Computed values

| Crystal | Space group | Functional | Mean atomic volume [Å3/atom] | observed |
|---|---|---|---|---|
| A15 Nb3Pb | - | r2SCAN meta-GGA | 19 | volume 18.30 Å³/atom (diffraction) |
| Sr5Co2F16 | Ccce | r2SCAN+U | 15 | - |
| Bi2NiRhO8 | P2/m | r2SCAN+U | 12 | - |
| PbO | Cmce | r2SCAN+rVV10 | 19 | PbO (P4/nmm): volume 19.84 Å³/atom (diffraction) |